DFT results

In experiments on Zr (P6/mmm), the shear modulus is 45.1 GPa (ultrasonic interferometry at 6.9-10.9 GPa) and the Young's modulus is 118.3 GPa (ultrasonic velocities). When ω-Zr is calculated with DFT-r2SCAN, the shear modulus is 50 GPa and the Young's modulus E is 129 GPa. When Bi2Fe2Al2O9 in Pbam is calculated with r2SCAN+U, the shear modulus is 61 GPa and the Young's modulus E is 151 GPa. When Cs2TeSe4 in C2/m is calculated with r2SCAN+rVV10, the shear modulus is 10 GPa and the Young's modulus E is 25 GPa. When La4Ni3Ge in Amm2 is calculated with DFT-r2SCAN, the shear modulus is 11 GPa and the Young's modulus E is 31 GPa. We ran DFT-r2SCAN on calcium ferrite-type CaAl2O4 in Pnma and found that its shear modulus is 137 GPa and its Young's modulus E is 337 GPa. We ran DFT-r2SCAN on Hf2Mn3Ni in R-3m and found that its shear modulus is 92 GPa and its Young's modulus E is 218 GPa. We ran r2SCAN+D4 on P4S10 in P-1 and found that its shear modulus is 5 GPa and its Young's modulus E is 13 GPa. We ran DFT-r2SCAN on ZrNiSi in Pnma and found that its shear modulus is 108 GPa and its Young's modulus E is 267 GPa. We ran DFT-r2SCAN on Sc5SbTe5 in C2/m and found that its shear modulus is 36 GPa and its Young's modulus E is 90 GPa. We ran DFT-r2SCAN on Ga4As3N in P-43m and found that its shear modulus is 52.5 GPa and its Young's modulus E is 131 GPa. When CsTa(PO4)2 in C2/m is calculated with r2SCAN+rVV10, the shear modulus is 22 GPa and the Young's modulus E is 55 GPa. When Y2SeS in R3m is calculated with DFT-r2SCAN, the shear modulus is 54 GPa and the Young's modulus E is 135 GPa. When BaAl2O4 in P6322 is calculated with DFT-r2SCAN, the shear modulus is 40 GPa and the Young's modulus E is 105 GPa. We ran DFT-r2SCAN on LaMnSi in P4/nmm (no spin) and found that its shear modulus is 27.6 GPa and its Young's modulus E is 72.9 GPa. We ran r2SCAN+U+rVV10 on Y2W2O7 in C2/m and found that its shear modulus is 96 GPa and its Young's modulus E is 248 GPa. When Mg3(BO3)F3 in P63/m is calculated with r2SCAN+rVV10, the shear modulus is 68 GPa and the Young's modulus E is 171 GPa. We ran DFT-r2SCAN on double perovskite Ba2MgMoO6 and found that its shear modulus is 82 GPa and its Young's modulus E is 204 GPa. We ran r2SCAN+rVV10 on NaCa2IO6 in P21/c and found that its shear modulus is 54 GPa and its Young's modulus E is 135 GPa. When LiCo2O4 in C2/c is calculated with r2SCAN+U, the shear modulus is 81 GPa and the Young's modulus E is 209 GPa. When Cs3Mg2H7 in I4/mmm is calculated with DFT-r2SCAN, the shear modulus is 15 GPa and the Young's modulus E is 37 GPa. When LaOsSi2 in P21/m is calculated with DFT-r2SCAN, the shear modulus is 66.7 GPa and the Young's modulus E is 171 GPa. When Na4Fe3AlO8 in P1 is calculated with DFT-r2SCAN, the shear modulus is 31 GPa and the Young's modulus E is 83 GPa. When 3R-YCuO2 is calculated with r2SCAN+U, the shear modulus is 36 GPa and the Young's modulus E is 100 GPa. We ran DFT-r2SCAN on TiMo in Cmmm and found that its shear modulus is 42 GPa and its Young's modulus E is 117 GPa.